First-principles data

crystal	symmetry	case	theory	remark	result	experiment
rhombohedral AsMn$_{2}$SbO$_{6}$	R3m, No. 160	+1.5% (0001) biaxial strain	PET-OMat-S (machine-learned potential)	-	elastic strain energy 3.741 meV/atom; average in-plane stress (tensile positive) 2.889 GPa	-
orthorhombic ZrRuSi$_{2}$	Pmn2$_{1}$, No. 31	-	DFT (PBE)	doubtful: it includes the strain energy of another functional's geometry	enthalpy of formation -0.69 eV atom⁻¹	-
rhombohedral GaAl$_{6}$N$_{7}$	R3m, No. 160	+1% (0001) biaxial strain	SevenNet-l3i5+D3(BJ) (machine-learned potential)	-	elastic strain energy 3.144 meV/atom; average in-plane stress (tensile positive) 4.676 GPa	-
tetragonal Ba$_{2}$ZrSnO$_{6}$	P4/mmm, No. 123	at 8 gigapascals	r2SCANh	-	theoretical smallest direct gap 5.749 eV	BaZr0.5Sn0.5O3 (alloy, Pm-3m) at ambient pressure: band gap 4.2 eV (UV-vis diffuse reflectance at room temperature)
hP12-WB$_{2}$	-	under biaxial strain of -2.4% in the (10$\bar{1}$0) plane, other dimensions fixed	r2SCAN meta-GGA	-	near-Fermi-level density of states (DOS, window half-width ≈ 0.4 eV) 0.237 states/eV per atom; elastic strain energy 31.07 meV/atom; average in-plane stress (tensile positive) -23.64 GPa	-
orthorhombic VNiCd	Amm2, No. 38	-	DFT (PBE)	-	a-axis lattice constant 8.721 Å; lattice constant b 5.229 Å; cell parameter along the c axis 8.530 Å	-
orthorhombic GaAl$_{2}$Sb$_{3}$	Imm2, No. 44	under uniaxial strain of +1% in the [010] direction	DFT (PBE)	-	conduction-band effective mass 0.04 mₑ	-
rhombohedral Cu$_{4}$V$_{3}$MnO$_{8}$	R$\bar{3}$m, No. 166	-	PBE+U	-	atomic volume 10.5 Å³/atom	-
orthorhombic Fe$_{2}$CoNi$_{3}$B$_{6}$	Amm2, No. 38	-2.25% (010) biaxial strain	DFT (PBEsol)	-	magnetization M 0.16 μB/atom	-
rhombohedral V$_{2}$WNb$_{2}$C$_{5}$	R$\bar{3}$m, No. 166	-1% (0001) biaxial strain	PET-OMAD-S (machine-learned potential)	-	elastic strain energy 2.969 meV/atom; average in-plane stress (tensile positive) -4.867 GPa	-
trigonal ordered HfSSe$_{0.5}$Te$_{0.5}$	P3m1, No. 156	-	DFT-LDA	-	near-Fermi-level density of states (DOS, window half-width ≈ 0.2 eV) 0.196 states/eV per atom	-
orthorhombic GeSiCSn	Pmm2, No. 25	-	r2SCAN meta-GGA	-	atomic volume 18.1 Å³/atom	-